Computed values

r2SCAN run on ditantalum hydride [C2/m] finished: density of electronic states g(E) within roughly 0.2 eV on either side of the Fermi level = 0.501 states/eV per atom, mean magnitude of the group velocity on the Fermi surface = 5.622 10⁵ m/s
PBE+D3 run on rock-salt GaAs [Fm-3m] finished: atomic volume = 19.1 A^3/atom [expt.: GaAs (F-43m): volume 22.59 Å³/atom (diffraction)]
rVV10 run on CrPS3 [C2/m] finished: density of electronic states g(E) within roughly 0.2 eV on either side of the Fermi level = 0.388 states/eV per atom, spin polarization near E_F = -16.83 %, largest local spin magnetic moment μ_spin = 2.531 μ_B
r2SCAN+rVV10 run on NbHfC2 [P4/mmm] finished: formation energy = -0.96 eV atom⁻¹
LDA run on GeSiN2O [Cc], (010) biaxial strain, ε_∥ = +3%, ε_⊥ = 0 finished: hole conductivity effective mass (directional harmonic mean) = 2.551 m0
PBE run on Cu2Pt [C2/m], biaxial ε_∥ = +1%, (001) plane finished: cell length a = 11.53 Å, unit cell dimension b = 2.751 Å, c lattice constant = 5.272 Å, density ρ = 13.22 g/cm³, mean distance to the closest neighbouring atom = 2.582 Å, shortest Cu–X distance (X in the first shell) = 2.553 Å
PBEsol run on NiCoSi2 [Pmn21], (001) biaxial strain, ε_∥ = +2%, ε_⊥ = 0 finished: computed band-gap energy = 0.00 eV
PBEsol run on HfTaCN [P3m1], keeping the TaNbCN lattice finished: lowest q = 0 optical phonon frequency ν_opt (minus sign if imaginary) = 103.6 1/cm
PET-OMat-S (machine-learned potential) run on CrNiSe2 [P-3m1], at 5 GPa finished: atomic volume = 15.8 A^3/atom
PBEsol run on HfOsSi [P-62m], +2.4% uniaxial strain along [11-20] finished: strain energy = 8.496 meV per atom, tension-positive uniaxial stress = 7.316 GPa
PET-MAD-S 1.6 (machine-learned potential) run on ordered Mg0.4Cd0.4Hg0.2Se [R3m] finished: lowest q = 0 optical phonon frequency ν_opt (minus sign if imaginary) = 21.51 1/cm
PBEsol run on Ge2OF5 [C2/m] finished: density ρ = 4.634 g/cm³, mean distance to the closest neighbouring atom = 1.841 Å, cell length a = 8.544 Å, unit cell dimension b = 6.230 Å, c lattice constant = 7.715 Å, conventional-cell β = 116.6 deg
PBEsol run on 51R-silicon carbide, biaxial ε_∥ = +1.5%, (0001) plane finished: atomic volume = 10.6 A^3/atom [expt.: unstrained SiC (51-layer polytype, R3m): volume 10.34 Å³/atom (diffraction)]
rev-vdW-DF2 run on nickel subsulfide [R32] finished: atomic volume = 13.2 A^3/atom [expt.: volume 13.60 Å³/atom (diffraction)]
PBE run on SnGe10Si [Pm] finished: density of electronic states g(E) within roughly 0.4 eV on either side of the Fermi level = 0.052 states/eV per atom
PBEsol run on GaTi6Sb [P-6m2], under 7.5 GPa pressure finished: density of electronic states g(E) within roughly 0.2 eV on either side of the Fermi level = 0.973 states/eV per atom
r2SCAN run on cubic GaV4S8 finished: density of electronic states g(E) within roughly 0.4 eV on either side of the Fermi level = 0.267 states/eV per atom, spin polarization near E_F = -37.22 %, largest local spin magnetic moment μ_spin = 1.315 μ_B [expt.: GaV4S8 (R3m): ordered moment 0.3 μB (for V, the larger of two sites' moments, at 1.5 K, by neutron diffraction, on a powder)]
PBE run on nickel bromide, atomically thin sheet, -1% in-plane uniaxial strain perpendicular to the shortest lattice vector finished: ionization energy = 5.79 eV
GW (G0W0@PBEsol) run on α-cristobalite SiO2 [P41212] finished: computed E_g (direct) = 8.765 eV [expt.: SiO2 (P42/mnm): optical gap 8.75 eV (single crystal, 290 K, optical absorption threshold)]
PBEsol run on ordered Si0.5Ge0.5O2 [Cmmm] finished: lowest q = 0 optical phonon frequency ν_opt (minus sign if imaginary) = 181.5 1/cm
optB86b-vdW run on Co2PdPtSi4 [Pm] finished: computed band-gap energy = 0.00 eV
r2SCAN+rVV10 run on ordered HfPtSe1.5S2.5, atomically thin sheet, isotropic in-plane strain of +3% finished: ionization energy = 6.23 eV
HSE06@PBE run on Cs3RbCl4 [Cmmm], +1% biaxial strain in the (001) plane finished: computed band-gap energy = 6.12 eV
rigid-ion Morse (force field) run on ordered MgGe0.5Si0.5O3 [R3] finished: G_H = 88.38 GPa, Hill Young's modulus E_H = 230.2 GPa, elastic stiffness c11 = 382.4 GPa, elastic stiffness c12 = 158.6 GPa, elastic stiffness c13 = 88.77 GPa, elastic stiffness c33 = 327.3 GPa